Computed values

compound	space group	case	functional	result	experimental value
Ti2MnIr	Fm-3m, cubic	-	r²SCAN	shear modulus 114 GPa; E 293 GPa	-
Al2Se3 (aluminium selenide)	Cc, monoclinic	-	r²SCAN	cell volume per atom 25.4 Å³ per atom	volume = 24.63 Å³/atom (diffraction)
brizziite (sodium antimonate)	-	-	diffusion Monte Carlo on cohesion (with LDA's fixed nodes)	diffusion Monte Carlo cohesive energy 4.30 eV/atom	-
La2AlO4	P21/c, monoclinic	-	r²SCAN	cell volume per atom 16.5 Å³ per atom	-
AgGa2ZrO6	P21/m, monoclinic	-	r²SCAN	ΔE_f -2.00 eV/atom	-
TaNb3Mn8AlSn3	Pm-3m	-	r²SCAN	bulk modulus K 119 GPa	-
FeCrTi2Si2O10	C2, monoclinic	-	r2SCAN+U	max. AM spin splitting 0.45 eV; avg. altermagnetic splitting ΔE_avg 0.174 eV; energy gain of the most stable altermagnetic configuration over the lowest non-altermagnetic one 0.9 meV per magnetic atom	-
CrVF7	C2221, orthorhombic	-	r2SCAN+U+rVV10	volumetric mass density 3.81 g/cm^3; ΔE vs. competing phases 13 meV atom⁻¹	-
ZnPtO2	P42/mmc, tetragonal	-	r²SCAN	cell volume per atom 12.4 Å³ per atom	-
VPO5 (vanadium oxyphosphate)	Pmmn, orthorhombic	-	TASK	calculated TASK band gap indirectness (E_dir − E_g) 0.00 eV	-
ordered Hf0.5Ti0.5	Pm-3m, cubic	(110) facet	PBEsol	work function φ 4.35 eV	-
α-zirconium nitride bromide	-	-	diffusion Monte Carlo on cohesion (with LDA's fixed nodes, against r2SCAN+rVV10)	DMC correction to E_coh 0.03 eV/atom	-
KMgIrH6	P3m1, trigonal	-	HSE06	calculated bandgap energy 4.99 eV	-
C13H2	P-1, triclinic	-	r2SCAN+rVV10	cell volume per atom 8.8 Å³ per atom	-
TaVFe4	F-43m	-	r²SCAN	magnetic moment 0.94 μB per atom	-
Cs4MnFe3O8	P21212, orthorhombic	-	HSE06	maximum magnetic moment on an individual atom 3.73 μ_B; spontaneous magnetization 0.00 T; lowest energy among non-FM spin configurations, referenced to FM -241 meV per magnetic atom	-